Compound	Space group	System	Theory	Remark	Result	experiment
HfGeO4	I41/amd	-	HSE	-	formation energy -2.67 eV per atom	-
cristobalite-type BAsO4	-	-	r²SCAN+rVV10	-	formation energy -1.87 eV per atom	-
Tl2S5	P212121, orthorhombic	-	r²SCAN+rVV10	-	density 5.25 g/cm³; energy above competing phases -12 meV/atom; cohesive energy 3.07 eV/atom	density 5.18 g/cm³ (single crystal, directly measured density)
Zr2CuGe4	Cmcm, orthorhombic	-	r²SCAN	-	shear modulus 82 GPa; Young's modulus 201 GPa	-
Nb2AsO6F(101) slab	Imma, orthorhombic	-	r²SCAN	-	surface energy 0.05 J/m²	-
Li8CaZn4	I4/mmm, tetragonal	-	r²SCAN	-	formation energy -0.13 eV per atom	-
GeSi3	P-4m2	temperature: 300, mass of: Ge, mass: 28.1	Boltzmann equation in r²SCAN, with Ge's mass set to 28.1	-	mean lattice thermal conductivity at 300 K by the Boltzmann equation in r2SCAN, with one element's mass changed 140.53 W/(m K); lattice thermal conductivity in its best direction at 300 K by the Boltzmann equation in r2SCAN, with one element's mass changed 142.81 W/(m K); lattice thermal conductivity in its worst direction at 300 K by the Boltzmann equation in r2SCAN, with one element's mass changed 135.97 W/(m K); ratio of the best direction's lattice thermal conductivity to the worst's at 300 K by the Boltzmann equation in r2SCAN, with one element's mass changed 1.05; mean lattice thermal conductivity with one isotope of each element at 300 K by the Boltzmann equation in r2SCAN, with one element's mass changed 152.94 W/(m K); mean width of the phonons, as a share of their frequency, at 300 K by the Boltzmann equation in r2SCAN, with one element's mass changed 0.30 %	-
SrCu3Mn4O12	Im-3, cubic	-	r²SCAN+U	-	density 6.02 g/cm³; energy above competing phases 16 meV/atom; states at Fermi level 0.02 per eV per atom	-
Th2NiIr	P21/m	-	r²SCAN	-	magnetic moment 0.00 μB per atom	-
Zr2MoSi2(201) slab	P4/mbm, tetragonal	-	r²SCAN	-	work function 4.26 eV	-
ordered HgTe0.2Se0.8	I-4, tetragonal	-	r²SCAN+rVV10	-	bulk modulus 50 GPa	-
Y6N5F	C2/m	-	r²SCAN	-	magnetic moment 0.00 μB per atom	-
KTaWO6	Ima2, orthorhombic	-	r²SCAN+rVV10	-	formation energy -2.71 eV per atom	-
HfZrPt6	P63/mmc	-	r²SCAN	-	magnetic moment 0.00 μB per atom	-
CaPr2Cu4P4	C2/m, monoclinic	-	r²SCAN	-	density 5.63 g/cm³; energy above competing phases 105 meV/atom; states at Fermi level 0.07 per eV per atom	-
ZnTi2VN2	P63/mmc, hexagonal	-	r²SCAN	-	calculated band gap 0.00 eV	-
InSb2Se3	P-3m1, trigonal	-	r²SCAN+rVV10	-	width of the hyperbolic range of photon energy 0.00 eV; chroma C* 6; lightness L* 72; redness a* 4; yellowness b* -4; share of sunlight that a flat surface absorbs 55 %	-
AgZn3	P63/mmc, hexagonal	-	r²SCAN	-	calculated band gap 0.00 eV	Ag0.25Zn0.75 (alloy, P63/mmc): band gap 0 eV (a metal, no gap)
Zn3TeSe2	Cc	-	Boltzmann equation in r²SCAN	-	share of the lattice thermal conductivity that is tunnelling between modes at 300 K by the Boltzmann equation in r2SCAN 1.75 %; ratio of the best direction's lattice thermal conductivity to the worst's at 300 K by the Boltzmann equation in r2SCAN 1.14; lattice thermal conductivity in its worst direction at 300 K by the Boltzmann equation in r2SCAN 10.04 W/(m K); mean width of the phonons, as a share of their frequency, at 300 K by the Boltzmann equation in r2SCAN 0.95 %; mean lattice thermal conductivity at 300 K by the Boltzmann equation in r2SCAN 10.82 W/(m K)	-
CaScPd2	Fm-3m, cubic	-	r²SCAN, at 300 K with vibrations	-	volume at 300 K with vibrations by r2SCAN 19.68 Å³ per atom	-
Ca2LaRuO6	Pc	(001) surface	r²SCAN	may be polar	surface energy 1.26 J/m²	-
Mg2PtO4	Imma, orthorhombic	-	HSE06 with spin-orbit coupling, on the junction's k-mesh	-	calculated band gap of the junction's crystal, with spin-orbit coupling 2.96 eV	-
Cs2IrOCl5	I4mm, tetragonal	-	r²SCAN	-	magnetic moment 0.00 μB per atom	-
Cr2GaC MAX phase	P63/mmc	-	PBEsol, Reuss's bound at 300 K	-	Reuss bulk modulus at 300 K by PBEsol 182.3 GPa	bulk modulus 188 GPa (powder, synchrotron XRD in a diamond anvil cell to 50 GPa)